LAK predicts that In5N2Sb3 [I-4m2] has a volume of 27.5 Å³/atom.

DFT-LDA gives ZrCl3 [P63/mcm] (-2.4% biaxial strain in the (10-10) plane) a volume of 23.0 Å³/atom. Experiment gives unstrained ZrCl3 (C2/m) a volume of 40.84 Å³/atom (diffraction).